Calculated properties

TlCoF6 [#148], Ge_Tl, 1 in 4 by r²SCAN → net magnetic moment of the simulation cell (spin only) 15 μ_B
Ca2LaN2 [#166], (11-20)-oriented surface, 3.7 Å film by GGA-PBEsol → density of states within about 0.2 eV of the Fermi energy 0.272 states/eV per atom
Mo4SSe4Te3 [#8] by r2SCAN+rVV10 → unit cell dimension a 27.54 Å, b-axis length 3.372 Å, cell parameter along the c axis 5.833 Å
SnPtO4 [#65], (100)-oriented surface, 16.3 Å film by BEEF-vdW → WF 7.40 eV
AgSnSb [#216], (110)-oriented surface, 7.1 Å film by HISS → computed energy gap 0.21 eV
cesium hexachloroplumbate(IV) [#164] by HSE → volume per atom 34.0 Å³ per atom [measured: Cs2PbCl6 (Fm-3m): volume = 31.39 Å³/atom (diffraction)]
ZrCoSi3 [#65], (100)-oriented surface, 3.8 Å film by PBEsol+SOC → density of states within about 0.2 eV of the Fermi energy 0.758 states/eV per atom, highest spin moment of any atom 0.732 μ_B, largest single-atom μ_orb (magnitude) 0.040 μ_B
SrZnB2O5 [#5], V_B^×, 27-atom cell, from the pure elements by PET-OMat-S (machine-learned potential) → formation energy E_f 8.12 eV
Co8LiZn3Ge4 [#139] by r²SCAN → density of states within about 0.4 eV of the Fermi energy 0.479 states/eV per atom, ΔH_mix relative to Co2ZnGe (P4/mmm) and Co2LiGe (P4/mmm) -31.52 meV/atom
Ba2YPd3Sb4 [C222], Pb substituting for Sb (site 2 of 3), 1 in 12 by r²SCAN → unit cell dimension a 6.708 Å, b-axis length 6.714 Å, cell parameter along the c axis 11.89 Å, mean distance between the dopant and its 4 nearest neighbours 2.814 Å, atomic volume change ΔΩ/Ω0 0.416 %
Sc8SnSb5 [#82], Sn_Sb^× (site 2 of 2), 28-atom cell by r2SCAN+rVV10+SOC → density of states within about 0.4 eV of the Fermi energy 0.902 states/eV per atom
Mg2HgZn5S8 [#156], P_S (site 3 of 8), 1 in 24 by r²SCAN (remark: doubtful) → net magnetic moment of the simulation cell (spin only) 0.210 μ_B, highest spin moment of any atom 0.060 μ_B
rock-salt zirconium monocarbide, Na_Zr, 1 in 16 by PET-OMAD-S (machine-learned potential) → energy of substitution 7.02 eV
La3Cu [#123], (110)-oriented surface, 10.3 Å film by r²SCAN → WF 2.74 eV
magnesium bismuthide, thin film exposing the (0001) face, about 14 Å thick by GGA-PBEsol → computed energy gap 0.40 eV
HfZrW4O16 [#12] by PET-MAD-S 1.6+D3(BJ) (machine-learned potential) (remark: doubtful: it relaxed to a cell whose proportions differ from the given one's by over 8%) → volume per atom 14.9 Å³ per atom